Simulation summary

Compound  Space group  System  Method  Remark  Calculated band gap [eV]  lab value
TiGa  P4/mmm  on the lattice of MnGa  LDA  -  0.00  -
AuBr  -  sheet, +1.5% uniaxial strain in its plane, at right angles to a shortest lattice vector  HSEsol  -  2.98  -
Li3 Na1 S2  Fd$\bar{3}$m  -  HSE06@PBE  -  4.40  -
Cr2 O3 S3 Y2  P$\bar{4}$m2  constrained to the Y$_{2}$Ti$_{2}$O$_{3}$S$_{3}$ lattice  LDA  -  0.00  -
Pb2 S1 Se1  -  sheet  rev-vdW-DF2  doubtful: the k-points may have missed a band edge, or a crossing of bands  0.99  -
Al3 Ga4 In1 Sb8  R3m  under biaxial strain of +2.4% in the (10$\bar{1}$0) plane  PBEsol  -  0.00  -
GaAl2N3  P3m1  -  HSE06  -  4.27  GaAl2N3 (alloy, P63mc): band gap = 4.87 eV (film, optical transmittance and reflectance)
body-centered cubic V  -  at 7.5 GPa  SCAN  -  0.00  V (Im-3m) at ambient pressure: band gap = 0 eV (a metal, no gap)
Ag1 Nb1 O3  Pm$\bar{3}$m  constrained to the NaNbO$_{3}$ lattice  GW (G0W0 from LDA)  -  2.51  unstrained Ag1 Nb1 O3 (phase not stated): band gap = 2.8 eV (approximate)
I5 Mg4 P1  P$\bar{6}$2m  -  PBE  -  1.19  -
Al1 Ga3 In1 N8 Y3  Pm  uniaxial strain ε = +3% along [001]  HSE06@PBE  -  2.19  -
rock salt BaSe  Fm$\bar{3}$m  -  HSEsol  -  2.70  band gap = 3.58 eV